Calculated properties

In experiments on GaN (F-43m), the band gap is 3.3 eV (cubic). beta-GaN was studied in GW (G0W0 from PBE), where its calculated smallest direct gap equals 2.739 eV.
Within PBE, KSrHfBiO6 (space group F-43m) (-1.5% biaxial strain in the (111) plane) is found to have a calculated smallest direct gap of 1.447 eV.
Within HSE06@PBE, potassium lithium niobium oxide (KLiNb₂O₆) (space group R3, no. 146) is found to have a calculated smallest direct gap of 4.497 eV.
Ge1 N2 O1 Si1 (space group Cc, no. 9) (+3% biaxial strain in the (001) plane) was studied in PBE0@PBE, where its calculated smallest direct gap equals 5.398 eV.
Within HSE06@PBE, ordered Hg₀.₅Zn₀.₅S (space group P3m1, no. 156) (+3% uniaxial strain along [11-20], other dimensions held) is found to have a calculated smallest direct gap of 1.366 eV.
Within HSE06@PBE, Br2 I2 Mg1 Zn1 (space group Pmm2, no. 25) is found to have a calculated smallest direct gap of 3.507 eV.
Within LDA, Ge1 Mg2 O4 Sn1 (space group Cm, no. 8) is found to have a calculated smallest direct gap of 1.775 eV.
C3 Si1 (space group P4̄m2, no. 115) (+4.5% biaxial strain in the (001) plane) was studied in GW (G0W0 from PBE), where its calculated smallest direct gap equals 2.563 eV.
Measurements on In0.5Al0.5N (alloy, wurtzite, P63mc) find an optical gap of 2.56 eV (film, sputtered on sapphire, degenerate n-type 10^20-10^21 cm-3, Burstein-Moss shifted). Within GW (G0W0 from PBE), ordered In₀.₅Al₀.₅N (space group P3m1, no. 156) is found to have a calculated smallest direct gap of 1.911 eV.
Within MS2, O12 Rb1 Sb3 Sn2 (space group R3̄, no. 148) is found to have a calculated smallest direct gap of 2.245 eV.
Measurements on CuInSe0.5S1.5 (alloy, I-42d) find a band gap of 1.33 eV (film, 295 K, optical transmission). Within r2SCANh+D4, Cu2 In2 S3 Se1 (space group C2, no. 5) (+1% uniaxial strain along [010]) is found to have a calculated smallest direct gap of 0.918 eV.
Within PBE, Cl1 Ga1 Hg1 S2 (space group P2/m, no. 10) (on the lattice of CdGaS2Cl) (remark: doubtful: the gap is so narrow that the bands may be crossed or inverted) is found to have a calculated smallest direct gap of 0.435 eV.